r2SCAN meta-GGA run on SrCaInN [Cmcm], (001) surface, 7.4 Å film finished: WF = 3.10 eV
DFT (PBEsol) run on Co₂RhTi [P4/mmm, tetragonal], Fe_{Rh}, site fraction 1/8 finished: ΔE_sub = 0.68 eV
GLLB-SC run on ordered W₀.₅Mo₀.₅S₂ [Pc, monoclinic] finished: calculated E_gap = 1.63 eV; vs observed: W0.5Mo0.5S2 (alloy, P63/mmc): band gap 1.4 eV (photoluminescence at ambient conditions)
PET-OMat-S (machine-learned potential) run on IrPd2Sn4 [R-3m] (remark: without LO-TO splitting) finished: highest optical phonon frequency at Γ = 168 1/cm